First-principles data

formula	space group	case	method	remark	result	measured
magnesium acetylide	P42/mnm	-	r²SCAN	-	calculated minimum direct energy gap 3.26 eV	-
Hf4N5	C2/m	-	r²SCAN	-	average volume per atom 13 Å³ per atom	-
SrCa6O(PO4)4	R-3m	-	r²SCAN	-	bulk elastic modulus 99 GPa	-
TiW7	Im-3m	(110) surface	the study of adsorption in HSE06+D4 (starting from r2SCAN's structures)	-	CO adsorption energy (HSE06+D4) -2.942 eV	-
Sb4Se3S3	Pmc21	start: r²SCAN	GW (G0W0@r2SCAN)	-	calculated Eg 1.5 eV	Sb4Se3S3 (alloy, Pnma): band gap = 1.33 eV (nanostructure, optical absorption)
Nb4CoSi(110) surface	P4/mcc	non-spin-polarized	GGA-PBEsol	-	surface energy per unit area 2.8 J/m2	-
BaBi2O4	C2/m	-	HSE	-	calculated minimum direct energy gap 4.05 eV; calculated electronic band gap Eg with SOC included 3.91 eV; ρ_calc 6.49 g/cm³; signed distance to the hull of all other phases (positive above) -35 meV/atom	-
TlPrTe4(001) surface	P4/nbm	-	r²SCAN	may be polar	surface energy per unit area 0.3 J/m2	-
Cu16Fe8SnSi7Se32	C2	-	r²SCAN	-	average volume per atom 21 Å³ per atom	-
LiGe3AsTe5	R3m	-	optB86b-vdW	-	net spin moment 0.0 μ_B/atom	-
ZnBeGe2N4	I-4	Co on Ge's site	the study of a defect (r2SCAN, against HSE06's band edges)	-	ΔHf of the defect at EF = E_VBM + Eg/2 in its most favorable growth limit 3.21 eV; defect formation energy E_f (most stable site, EF at mid-gap, growth conditions favoring the defect) 3.21 eV	-
3C-aluminum nitride(110) surface	-	-	HSE06, as a correction to r2SCAN+rVV10	-	IP (HSE06) 6.88 eV; E_vac − EC (HSE06) 2.32 eV	AlN (P63mc): ionisation energy = 9.5 eV (air-exposed epitaxial film, unchanged after sputter and anneal, synchrotron ARUPS); AlN (wurtzite, P63mc): electron affinity = 1.9 eV (298 K)
AgSbTe2	P4/mmm	(111) surface	RPBE	-	surface energy per unit area 0.0 J/m2	-
Pt2Ga3(01-11) surface	P-3m1	-	the study of adsorption in HSE06 (starting from r2SCAN's structures)	-	adsorption energy E_ads of CO calculated with the HSE06 hybrid functional -0.798 eV	-
AgBi5Nb4O18	Cm	-	HSE	-	average volume per atom 14 Å³ per atom	-
Sr16LuRh7Ta8O48	I4/m	(101) surface	r²SCAN	-	surface energy per unit area 1.7 J/m2	-
Nb5Si3B	P63/mcm	-	r²SCAN	-	bulk elastic modulus 213 GPa	-
double perovskite tricalcium tungstate	-	-	r²SCAN	-	bulk elastic modulus 132 GPa	-
AgCd2AlTe4	I-42m	H_i center	r2SCAN+rVV10, against HSE06's band edges	-	depth ΔE of the deepest defect level from the closer of Ec and Ev 0.87 eV; defect donor level below the conduction band edge 0.87 eV; acceptor ionization energy ΔEA from the valence band edge 0.96 eV; E_f(H_i⁺, EF = E_VBM) 0.94 eV	-
Ba2GdTaO6	I4/m	-	r²SCAN	-	formation energy from the elements -3.4 eV atom⁻¹	-
Fe4Ni(10-10) surface	R-3m	-	r²SCAN	-	workfunction 4.2 eV	-
Eu2Si	Pnma	-	r²SCAN	-	maximum local moment m_max 6.86 μ_B; magnetisation μ0M 1.88 T; magnitude of the spin polarization at the Fermi level 100 %; ferromagnetic stabilization energy relative to the lowest competing magnetic order 21 meV per magnetic atom	-
Lu7HfW8O32	P1	-	r2SCAN+U	-	average volume per atom 12 Å³ per atom	-
Tl2Pt5S6	P21/c	-	r²SCAN	-	formation energy from the elements -0.5 eV atom⁻¹	-
double perovskite Sr2CoNbO6(211) surface	Fm-3m	non-spin-polarized	r2SCAN+U	-	surface energy per unit area 1.7 J/m2	-
orthorhombic cadmium diphosphide	-	-	r²SCAN	-	electronic part of the relative permittivity at the r²SCAN level 8.76	CdP2 (tetragonal): electronic permittivity = 7.7 (single crystal, along c, 300 K, infrared reflectivity oscillator fit)
La7Pd3(10-10) surface	P63mc	-	r²SCAN	-	surface energy per unit area 0.8 J/m2	-
Ag8Mg16Ga7AlTe32	I-42m	-	HSEsol	-	average volume per atom 31 Å³ per atom	-
Sr2Mg2P3	C2/m	-	r2SCAN+rVV10	-	net spin moment 0.0 μ_B/atom	-
Ca16NiSi7O32	P1	-	r²SCAN	-	ρ_calc 3.38 g/cm³; signed distance to the hull of all other phases (positive above) 38 meV/atom; cohesive energy per atom 6.05 eV atom⁻¹	-
Ho3CrO6	R-3	neutral V_Cr center	r2SCAN+U	4f moments left out	M_tot(with vacancy) − M_tot(pristine) -6 μ_B	-
Zr8O2N3	C2/m	-	r²SCAN	-	calculated Eg 0.0 eV	-